First-principles data

Calculations on Ta2Na2Se3S (P3m1) with HSE06 yield an atomic volume of 19.3 A^3/atom.

With PET-OMat-S (machine-learned potential), we obtain for CoB2SnO6 (R-3) a C44 of 53.36 GPa, an isotropic Poisson ratio (VRH) of 0.281, a polycrystalline longitudinal elastic wave velocity v_l of 6.968 km s⁻¹, an isotropic aggregate V_S of 3.845 km s⁻¹ and an elastic-constant Debye temperature T_D of 592.8 K.

With PET-OMat-S+D3(BJ) (machine-learned potential), we obtain for Bi2Sb4SeTe8 (P3m1) (+6.75% shear strain between [1-100] and [11-20]) a strain energy of 9.381 meV atom⁻¹ and a σ_shear of 1.394 GPa.

Calculations on Ti4Mg2CN (P-3m1) with r2SCAN yield an a-axis lattice constant of 3.076 Å, a c of 14.69 Å, a mass density of 3.671 g/cm3, a mean NN distance of 2.341 Å, a minimum first-shell distance around N of 2.086 Å and a largest N–ligand distance in the first coordination shell of 2.086 Å.

Calculations on Zn2MgCaSe4 (Imm2) with PBEsol yield an atomic volume of 27.2 A^3/atom.

Calculations on BiAgCs2Cl6 double perovskite (Fm-3m) with MS-B86bl yield an atomic volume of 33.9 A^3/atom. Experimentally, BiAgCs2Cl6 (Fm-3m) has a volume of 31.43 Å³/atom (293 K, diffraction).

With SOGGA, we obtain for MnTaVGe (F-43m) (on the lattice of VCrMnGe) an electronic density of states near the Fermi level (within about 0.2 eV) of 1.006 states/eV per atom, an average Fermi velocity of 2.918 10⁵ m/s and a maximum atom-resolved spin moment of 0.000 μB.

With optB88-vdW, we obtain for PdMn5 (P-62m) a theoretical band gap E_g of 0.00 eV.